First-principles data

In experiments on unstrained C6H18AlCl3N2 (Pnma), the volume is 10.38 Å³/atom (203 K, diffraction). With r²SCAN+D3(BJ), we obtain for C₆H₁₈AlCl₃N₂ (#62) (+2% uniaxial strain along [100]) a volume of 9.9 Å³ per atom. As measured, ZnTe (P63mc) has a volume of 27.59 Å³/atom (diffraction). Calculations on wurtzite zinc telluride (#186) with DFT (PBEsol) yield a volume of 27.7 Å³ per atom. With hybrid DFT (HSE06), we obtain for HfSiGe₂O₈ (#12) (C2/m order with 33% unlike pairs) a volume of 9.7 Å³ per atom. Experiment gives Ru (P63/mmc) a volume of 13.55 Å³/atom (diffraction). Calculations on ruthenium with DFT (LDA) yield a volume of 13.1 Å³ per atom. With PET-OMat-S (machine-learned potential), we obtain for MnFe₄Al₃ (#123) (+1% uniaxial strain along [001]) a volume of 11.6 Å³ per atom. As measured, CaSi2O5 (C2/c) has a volume of 10.00 Å³/atom (diffraction). With DFT (r2SCAN), we obtain for titanite-type CaSi₂O₅ a volume of 10.1 Å³ per atom. Calculations on LaW₂Si₂C (#123) with DFT (PBEsol) yield a volume of 16.1 Å³ per atom. Calculations on Cu₄CdSn (#12) with DFT (PBEsol) yield a volume of 14.5 Å³ per atom.